compound  space group  system  functional  remark  result  lab value
Zr2TiCo3Cu6  Fmmm  -  r2SCAN  -  lattice constant a 5.018 Å; lattice constant b 8.222 Å; lattice constant c 15.06 Å; density 8.428 g/cm³; mean distance to the nearest neighbour 2.459 Å  -
Mg-Pd-Au compound MgPdAu$_6$  I4/mmm  (001) plane strained biaxially by -2.4%  TPSS  -  density of states within about 0.2 eV of the Fermi level 0.290 states/eV per atom; mean in-plane stress, positive in tension -3.247 GPa  -
SnI3F  Pnma  at 4.5 GPa  HSE06+D3(BJ)  -  computed smallest direct gap 1.034 eV; hole mass (harmonic mean over directions) 0.475 m_e  -
BaGe$_3$Te$_4$  Pm  (100) plane strained biaxially by +1.5%, remaining dimensions unchanged  LDA  -  hole mass (harmonic mean over directions) 0.760 m_e  -
Ga2SSe2  Cc  -  PET-OMat-S (machine-learned potential)  -  formation energy -0.61 eV per atom  -
zinc metasilicate  R3c  -  BLYP+D3(BJ)  -  volume 8.6 Å³ per atom  ZnSiO3 (C2/c): volume = 11.05 Å³/atom (diffraction)
CrCo2Ge  P4/mmm  -0.8% biaxial strain in the (110) plane  PBEsol  -  volume 11.4 Å³ per atom  -
Ti5NbIr6  Immm  on the lattice of Ti5NbCo6  HSE06  -  density of states within about 0.4 eV of the Fermi level 0.382 states/eV per atom  -
Ti-Cu-Cd compound TiCu$_4$Cd  F$\bar{4}$3m  -  r2SCAN-L  -  formation energy -0.04 eV per atom  -
niobium sulfide (Nb$_5$S$_2$)  I4/mmm  -  vdW-DF3-opt1  -  density of states within about 0.2 eV of the Fermi level 0.699 states/eV per atom  -
SeS  P1  +3% biaxial strain in the (001) plane  GLLB-SC  doubtful  electron effective mass 1.29 electron masses  -
SnAl$_4$Sb$_2$Se  I$\bar{4}$2m  -  PBEsol  without LO-TO splitting  highest zone-center phonon 335 cm⁻¹  -
C14H10  P21  at 2 GPa  HSE06+D3  -  volume 8.6 Å³ per atom  C14H10 (P21) at ambient pressure: volume = 10.09 Å³/atom (diffraction)
ordered Ta$_2$V$_3$Ge$_{0.5}$Si$_{0.5}$  P$\bar{3}$m1  -  PET-OMAD-S (machine-learned potential)  -  volume 14.4 Å³ per atom  -
Ti-Ta-Ru-Ga compound TiTaRu$_2$Ga$_4$  P4mm  fixed TiTaRu$_2$Al$_4$ cell  AM05  -  density of states within about 0.2 eV of the Fermi level 0.676 states/eV per atom  -
titanium tungsten niobium carbide (TiWNbC$_3$)  P3m1  -  MACE-MPA-0 (machine-learned potential)  -  volume 10.6 Å³ per atom  -
InGa4Sb2As3  Imm2  -  PBEsol  -  formation energy -0.18 eV per atom  -
Li$_2$AgNaRb$_4$Te$_4$  I$\bar{4}$2m  -  HSE06  -  formation energy -1.05 eV per atom  -
Ta-Co compound TaCo  Pm$\bar{3}$m  -  r2SCAN  not the ground state  volume 14.5 Å³ per atom  -
RbInBiH  P3m1  on the lattice of RbGaBiH  r2SCAN  -  elastic constant C33 32.18 GPa; elastic constant C44 18.61 GPa; Poisson's ratio (Hill average) 0.300; longitudinal speed of sound in a polycrystal 2.992 km/s; transverse speed of sound in a polycrystal 1.600 km/s; elastic Debye temperature 175.6 K  -
ordered Cs$_{0.5}$Rb$_{0.5}$MgSb$_{0.75}$As$_{0.25}$  I4mm  -  r2SCAN  -  volume 34.3 Å³ per atom  -
YRh2Al2  I4/mmm  on the lattice of YCo2Al2  r2SCAN+rVV10  -  computed band gap 0.00 eV  -
yttrium iron germanide (YFe$_2$Ge$_2$)  I4/mmm  (001) plane strained biaxially by +1.5%  MACE-MPA-0 (machine-learned potential)  -  energy relative to the unstrained cell 1.535 meV/atom; mean in-plane stress, positive in tension 0.930 GPa  -
lithium superoxide  Pnnm  -  PBEsol  -  computed band gap 0.00 eV  -
strontium calcium bismuth selenide (Sr$_2$Ca$_2$Bi$_2$Se)  I4/mmm  under 1 GPa  OFR2  -  computed band gap 0.75 eV  -
CuAl2O4  Fd-3m  -  PBEsol  -  density of states within about 0.4 eV of the Fermi level 0.486 states/eV per atom; spin polarisation near the Fermi level -69.21 %; largest spin moment on one atom 0.635 μB  -
SmAg₂Ge₂  I4/mmm  -  PET-OMat-S (machine-learned potential)  -  formation energy -0.42 eV per atom  -
calcium aluminum zirconium oxide (CaAl$_2$ZrO$_6$)  R3  -  B1WC  -  computed smallest direct gap 6.078 eV  -
barium calcium bismuth bromide (BaCaBiBr)  R$\bar{3}$m  -  LAK  -  electron effective mass 0.22 electron masses  -
SrGeN$_2$O$_8$  C2/m  -  r2SCAN  -  formation energy -0.89 eV per atom  -
Ti2CoPt2Si4  P-3m1  -  MACE-MPA-0 (machine-learned potential)  without LO-TO splitting  highest zone-center phonon 300 cm⁻¹  -
Co5Ni  Cmmm  -  r2SCAN  -  computed band gap 0.00 eV  -